Calculations on CoGaSn (Ima2) with AM05 (remark: doubtful: it includes the strain energy of another functional's geometry) yield a ΔH_f of -0.19 eV per atom. With DFT-HSE06, we obtain for ordered Ta0.25Nb0.75Mo (P2/m) a ΔH_f of -0.09 eV per atom. Calculations on Tl4ZnHgSn2S8 (P2) with DFT-HSE06 yield a ΔH_f of -0.44 eV per atom. Calculations on SrS2O6 (R3) with rVV10 yield a ΔH_f of -1.80 eV per atom. With PET-OMat-S (machine-learned potential), we obtain for C54 titanium disilicide (Fddd) a ΔH_f of -0.55 eV per atom. When it is measured, the formation enthalpy is -160 kJ/mol (mass spectrometry). With DFT-HSE06, we obtain for Sc4CS3 (I4/mmm) (remark: doubtful: it includes the strain energy of another functional's geometry) a ΔH_f of -1.75 eV per atom. Calculations on ZrSnS4 (Pmn21) with r2SCAN+rVV10 yield a ΔH_f of -1.15 eV per atom. Calculations on ZrCr5MoP4 (Amm2) with SevenNet-l3i5 (machine-learned potential) yield a ΔH_f of -0.64 eV per atom. Calculations on SrEu2Ag6Si6 (Fmmm) with MACE-MPA-0 (machine-learned potential) yield a ΔH_f of -0.34 eV per atom. Calculations on TiSnS4 (P21/c) with DFT-r2SCAN yield a ΔH_f of -0.76 eV per atom. With PET-OMat-S (machine-learned potential), we obtain for Ta3Co8Sn (R3m) a ΔH_f of -0.16 eV per atom. Calculations on LaPdCuSn2 (P4/nmm) with r2SCAN+rVV10 yield a ΔH_f of -0.71 eV per atom. Calculations on ZrAgAl (P-62m) with DFT-HSE06 (remark: doubtful: it includes the strain energy of another functional's geometry) yield a ΔH_f of -0.26 eV per atom. Calculations on SbAsP6 (R3) with DFT-r2SCAN yield a ΔH_f of 0.09 eV per atom. Calculations on LaPtGe3 (I4mm) with SevenNet-l3i5 (machine-learned potential) yield a ΔH_f of -0.77 eV per atom. Calculations on Ta3Nb3W4Mo2 (I4/mmm) with DFT-r2SCAN yield a ΔH_f of -0.10 eV per atom. With rSCAN, we obtain for VMoSiGe3 (Cm) (remark: doubtful: it includes the strain energy of another functional's geometry) a ΔH_f of -0.16 eV per atom. Calculations on AgInTeSe (I212121) with DFT-HSE06 yield a ΔH_f of -0.48 eV per atom. Calculations on K4Au4Se7S (Imm2) with SCAN (remark: doubtful: it includes the strain energy of another functional's geometry) yield a ΔH_f of -0.74 eV per atom. Calculations on Ti4Mn4Co4Sn3Ge (P-43m) with BLYP (remark: doubtful: it includes the strain energy of another functional's geometry) yield a ΔH_f of -0.11 eV per atom. With vdW-DF-cx, we obtain for Zr6FeAs2 (P-62m) a ΔH_f of -0.75 eV per atom. Calculations on BaCaCdSb2 (Cmc21) with DFT-PBEsol yield a ΔH_f of -0.90 eV per atom. With r2SCAN+SOC, we obtain for Ba3AuAg3 (C2/m) (remark: doubtful: it includes the strain energy of another functional's geometry) a ΔH_f of -0.40 eV per atom. Calculations on Ba5SrS6 (C2/m) with DFT-r2SCAN yield a ΔH_f of -2.45 eV per atom. With BLYP, we obtain for Sr4IrRuO8 (Cmmm) (remark: doubtful: it includes the strain energy of another functional's geometry) a ΔH_f of -2.26 eV per atom. With mBEEF, we obtain for TiW4 (I4/m) (remark: doubtful: it includes the strain energy of another functional's geometry) a ΔH_f of -0.07 eV per atom. Calculations on TaVCo (P4/nbm) with DFT (LDA) (remark: doubtful: it includes the strain energy of another functional's geometry) yield a ΔH_f of -0.16 eV per atom. With mBEEF, we obtain for Ti4Pt3NiGe4 (P-4m2) (remark: doubtful: it includes the strain energy of another functional's geometry) a ΔH_f of -0.96 eV per atom. With PBEsol+D3, we obtain for La2SnO5 (Pbam) a ΔH_f of -2.95 eV per atom. With DFT-HSE06, we obtain for LaScNi2Sn2 (P-3m1) a ΔH_f of -0.76 eV per atom. With optPBE-vdW, we obtain for a two-dimensional crystal of VTe3 (P21/m) (1-layer slab) a ΔH_f of -0.10 eV per atom. Calculations on Nb5C2 (C2/c) with PET-OMAD-S (machine-learned potential) yield a ΔH_f of -0.40 eV per atom.